Computed values

AlTaN2 in P63/mmc; r²SCAN; mass density 10.40 g/cm^3; formation energy with respect to competing phases 114 meV/atom; cohesion energy 6.66 eV atom⁻¹
Cd2Al4Cr6Te15 in P31m; r2SCAN+rVV10 (remark: the magnetic order is undecided); maximum on-site magnetic moment 3.60 μ_B; net magnetization 0.33 T; magnitude of the spin polarisation of the Fermi-level density of states 100 %; min(E_non-FM) − EFM 0.0 meV per magnetic atom
NaLiY14Si16 in Pmm2; r²SCAN; bulk elastic modulus 77 GPa
KC8 in Fddd; r2SCAN+rVV10; mass density 2.02 g/cm^3; formation energy with respect to competing phases -11 meV/atom; cohesion energy 7.00 eV atom⁻¹; Fermi-level density of states 0.20 per eV per atom
YHfPd6 in R-3m; r²SCAN; mass density 11.45 g/cm^3; formation energy with respect to competing phases 5 meV/atom; cohesion energy 5.28 eV atom⁻¹; Fermi-level density of states 0.19 per eV per atom
MnCoGe2 in P21, (101) surface; r²SCAN; work function 4.72 eV
CsNa2VS4 in I-42m; r²SCAN; formation energy from the elements -1.28 eV atom⁻¹
BaSrInTaO6 in R3; HSE; computed bandgap 6.04 eV
GdAs31Te16Se32 in Cm; r2SCAN+rVV10 (remark: the magnetic order is undecided); maximum on-site magnetic moment 7.01 μ_B; net magnetization 0.04 T; min(E_non-FM) − EFM 0.0 meV per magnetic atom
AlTaO4 in I41md; r²SCAN; electron self-trapping energy 0.26 eV; separation between the self-trapped electron level and the bottom of the conduction band 1.23 eV
BaCaSiO4(001) slab in Pnma; r²SCAN; surface energy γ 0.76 J m-2
TiO2 in C2/m; r2SCAN+U; volume 11.8 Å3/atom; vs observed: TiO2 (P42/mnm): volume = 10.38 Å³/atom (diffraction)
Sc2SeS in R3m; r²SCAN; volume 19.0 Å3/atom
Zr2CuN in P63/mmc; r²SCAN; mass density 6.96 g/cm^3; formation energy with respect to competing phases 201 meV/atom; cohesion energy 5.91 eV atom⁻¹; Fermi-level density of states 0.67 per eV per atom
Al4Sb3As in I-42m; r2SCAN+rVV10; mass density 4.15 g/cm^3; cohesion energy 3.62 eV atom⁻¹
CdSb2O6 in P-31m; r²SCAN; mass density 6.49 g/cm^3; formation energy with respect to competing phases -47 meV/atom; cohesion energy 4.12 eV atom⁻¹
TiWN3(001) slab in Cmcm; r²SCAN; surface energy γ 1.02 J m-2
SrMgSbF in P4/nmm, (102) surface; r²SCAN; surface energy γ 0.48 J m-2
Ac2O3 in Ia-3; HSE; formation energy from the elements -3.42 eV atom⁻¹
NaCuO2 in Cmcm; r2SCAN+U; mean surface energy of the equilibrium morphology 0.45 J m-2; Wulff area ratio A_{hkl}/A_total for the dominant form 72 %; flatness of the Wulff construction 2.2; elongation of the equilibrium crystal habit 2; ECS sphericity 0.71; formation energy E_f of 5 nm NPs -1.070 eV atom⁻¹
FePd in P4/nmm, (101) surface; r²SCAN; surface energy γ 1.88 J m-2
TaFe3 in P63/mmc, compare: mixture; LDA against the same mixture relaxed again; LDA decomposition energy (compound minus competing-phase mixture) 125 meV/atom
Ba17HgSb6(BO3)6(2-1-12) slab in P31m; r²SCAN (remark: may be polar); surface energy γ 0.64 J m-2
LuSc2WRu4(101) slab in I4/mmm; r²SCAN; surface energy γ 2.24 J m-2
Fe2NiSi3 in Cmmm; r²SCAN; formation energy from the elements -0.24 eV atom⁻¹
O3-CoO2; HSE06+D3; formation energy from the elements -0.80 eV atom⁻¹
K15Sc7Ir8O30 in C2/m, start: r²SCAN; G0W0@r2SCAN; smallest vertical quasi-particle gap at the G₀W₀ level with an r²SCAN reference 3.86 eV; direct QP gap minus fundamental QP gap (G_0W_0 from r2SCAN) 0.00 eV
Sr12Ag4Te15 in C2/m; r²SCAN; magnetic moment 0.00 Bohr magnetons per atom
Sc2Ti4GeO13 in Cm; r²SCAN; mass density 3.98 g/cm^3; formation energy with respect to competing phases 35 meV/atom; cohesion energy 6.59 eV atom⁻¹
Cd2ZnBeTe4 in I-4; r²SCAN; shear modulus 21 GPa; Young's modulus E 56 GPa
Ti2W3O13(010) slab in C2221, on: cation; r2SCAN+U; energy of adsorption of H2O at a metal or metalloid ion site -1.04 eV; energy of adsorption of NH3 at a metal or metalloid ion site -1.38 eV; relative energy of adsorption ΔEad(H2O) − ΔEad(NH3) at a surface metal or metalloid ion 0.34 eV
Mg3NiO4 in Pm-3m, (100) surface, atoms: as cut, against: Si; r2SCAN+U+rVV10 (remark: from the mean of two faces 0.8 eV apart); semilocal ionisation potential IP = E_vac − EV 4.94 eV; electron affinity Eea calculated with a semilocal XC functional 1.02 eV; semilocal conduction band offset relative to Si 3.55 eV; semilocal valence band offset Ev(Si) − Ev(material) -0.37 eV; limiting carrier injection barrier from silicon without a hybrid functional -0.37 eV